{"compound": "Li2GeSTe2", "space_group": "P3m1", "method": "PBEsol", "D(E) averaged from about 0.2 eV below to about 0.2 eV above EF [states/eV per atom]": 0.410, "elastic tensor component C11 [GPa]": 54.83, "elastic tensor component C12 [GPa]": 53.57, "elastic tensor component C13 [GPa]": 20.92, "elastic tensor component C33 [GPa]": 67.54, "elastic tensor component C44 [GPa]": 24.05}
{"compound": "Mg2HgZnSe4", "space_group": "I-42m, tetragonal", "method": "HSE06", "calculated Eg (direct) [eV]": 2.085}
{"compound": "A15 Nb3Au", "system": "-1.5% biaxial strain in the (111) plane", "method": "HSE06", "calculated band gap [eV]": 0.00, "experiment": "unstrained Nb3Au (Pm-3n): band gap = 0 eV (a metal, no gap)"}
{"compound": "Mg2SiO4 (magnesium orthosilicate)", "space_group": "Cmc2_1, orthorhombic", "method": "HSE06", "mean atomic volume [Å3/atom]": 8.6, "experiment": "Mg2SiO4 (Pnma): volume = 10.37 Å³/atom (diffraction)"}
{"compound": "Ba2MgCl6", "space_group": "P-62m, hexagonal", "method": "PBE0-1/3+SOC", "calculated Eg (direct) [eV]": 6.176, "elastic tensor component C11 [GPa]": 59.18, "elastic tensor component C12 [GPa]": 30.25, "elastic tensor component C13 [GPa]": 27.22, "elastic tensor component C33 [GPa]": 67.51, "elastic tensor component C44 [GPa]": -32.47}
{"compound": "SrSiF6 (strontium hexafluorosilicate)", "space_group": "Fm-3m, cubic", "system": "on the lattice of SrTiF6", "method": "r2SCAN", "ε(0)": 5.9}
{"compound": "Ta2CrCu", "space_group": "Fm-3m, cubic", "method": "MACE-MPA-0 (machine-learned potential)", "remark": "without LO-TO splitting", "highest optical phonon frequency at Γ [cm⁻¹]": 232}
{"compound": "MoS3 (molybdenum trisulfide)", "space_group": "Imma, orthorhombic", "system": "+1% biaxial strain in the (001) plane", "method": "r2SCAN", "remark": "without LO-TO splitting", "highest optical phonon frequency at Γ [cm⁻¹]": 454}